With DFT-LDA, we obtain for the (11-20) PdNiSeTe surface in P3m1 (5.9 Å film) an E_vac − EF of 5.05 eV.
With GGA-PBE, we obtain for the (110) ordered Hf0.5Ti0.5Si surface in P2_1/m (9.0 Å film) a mean nearest-neighbor separation of 2.507 Å, a slab thickness d between the centres of the outermost atoms of 7.804 Å and a minimum interatomic distance of 2.375 Å.
Calculations on HfTiO4 in P21/m with MACE-MPA-0 (machine-learned potential) (remark: doubtful) yield a ΔHf of -3.41 eV atom⁻¹. Measurements on HfTiO4 (orthorhombic alpha-PbO2 type, disordered, Pbcn) find a formation enthalpy of -2034 kJ/mol (powder, 298 K, oxide-melt solution calorimetry with tabulated oxide enthalpies).
Calculations on the (11-20) TiTaC2 surface in R-3m (4.7 Å film) with PET-OMat-S (machine-learned potential) yield a surface energy σ of 3.44 J/m^2.
Calculations on a nanosheet of Bi3SbTe6 in Cm (2 layers) with PBEsol+D3 yield an EA of 4.23 eV.
With GGA-PBEsol, we obtain for a neutral S vacancy (site 1 of 3) in a sheet of W4SeS7 (36-atom cell) (remark: doubtful) an ionisation energy of 5.78 eV.
With GGA-PBE, we obtain for a neutral Cl-site vacancy (V_Cl) (3-fold site) in Cs2NaCl3 in P-3m1 (24-atom cell) (remark: doubtful: the moment doesn't fit the electron count, so bands are partly filled on this k-mesh) a net spin magnetic moment per cell of 0.778 μB and a maximum site-projected spin moment of 0.112 μB.
With HSE, we obtain for Sc5InN6 in P-3m1 a calculated largest energy gap near the Fermi level of 1.360 eV and a calculated energy gap between occupied and unoccupied states of 1.360 eV.
Calculations on the (11-20) Zn3GeO4 surface in R3m (5.1 Å film) with GGA-PBE yield an EA of 4.36 eV.
Calculations on the (100) CaMnSn surface in P4/nmm (8.9 Å film) with GGA-PBEsol (remark: not the ground state) yield an E_vac − EF of 3.48 eV.
With GGA-PBEsol, we obtain for HfNb3O8 in Pmmm a cell volume per atom of 11.9 Å³/atom.
With GGA-PBEsol, we obtain for a sheet of Al2TeSe a cell length a of 3.896 Å and a thickness excluding van der Waals radii of 5.026 Å.